With DFT-LDA, we obtain for the (112) tetragonal ScTiPd2Sn2 surface [P-4m2, #115] a γ_surf of 1.65 J m-2.

Calculations on triclinic Sr7W5O22 [P-1, #2] with HSE yield a computed energy gap of 4.10 eV.

Calculations on the (110) cubic Ce3Ni3Sb4 surface [I-43d, #220] with r2SCAN+rVV10 (remark: on (110), next to Ce and Ni) yield an energy of side-by-side NH3 dissociation products with the DFT functional chosen for the trial of -0.98 eV.

Calculations on orthorhombic CsY18N18 [Cmmm, #65] (spin-paired calculation) with r2SCAN+rVV10 yield a ρ of 5.29 g/cm^3, an atomisation energy per atom of 6.36 eV per atom and a N(E_F) of 0.078 per eV per atom.

With r2SCAN+rVV10, we obtain for the (001) surface of Sr2Mg3Se5 [P2/m] a valence band maximum below the vacuum level of 6.50 eV.

With r2SCAN+U, we obtain for the (001) surface of CuMn2AlO6 [P-1] (on: cation) a CO adsorption energy (ΔE_ads) at a cationic metal or metalloid center of -2.12 eV.

Calculations on monoclinic ordered Hf0.5Ti2.5C2 [C2/m, #12] with r²SCAN yield a ρ of 6.10 g/cm^3, an energy relative to competing phases of 94 meV atom⁻¹, an atomisation energy per atom of 6.84 eV per atom and a N(E_F) of 0.57 per eV per atom.

Calculations on orthorhombic LiBiCuSbS4 [Pmn21, #31] with HSE yield a computed energy gap of 1.87 eV.

Calculations on chalcopyrite CuFeS2 with HSE yield a computed minimum direct band gap of 1.71 eV. In experiments on CuFeS2 (I-42d), the smallest direct gap is 0.76 eV (film, spectroscopic ellipsometry).

Calculations on Y5ZnSb3 [P63/mcm] with r2SCAN+rVV10 yield a V/N of 25.5 Å^3/atom.

Calculations on cubic CdIr2Se4 [Fd-3m, #227] with HSE yield a computed energy gap of 1.64 eV.

With HSE, we obtain for rhombohedral ordered Sc0.75Al0.25N [R-3m, #166] a V/N of 10.5 Å^3/atom.

With HSE, we obtain for Cu2ZnGeTeS3 [Cm] a formation energy of -0.48 eV per atom.

Calculations on the (010) orthorhombic PaOI3 surface [Cmcm, #63] with r2SCAN+rVV10 yield a valence band maximum below the vacuum level of 6.48 eV.

Calculations on tetragonal BaCo2Ge2 [I4/mmm, #139] with r²SCAN yield a maximum on-site magnetic moment of 1.32 μ_B, a saturation magnetization of 0.00 T, a magnitude of the spin polarization at the Fermi level of 0.00 % and an energy of the lowest non-ferromagnetic order relative to the ferromagnetic state of -30 meV per magnetic atom.

With AMSET (on r2SCAN's bands), we obtain for tetragonal KLiO [P4/nmm, #129] (wavelength: 193, thickness: 1000, diameter: 30, bias: 2, gap: HSE06, bands: semilocal) an electron drift mobility in the photodiode of 27.3 cm²/(V s) and a hole mobility in the photodiode of 3.5 cm²/(V s).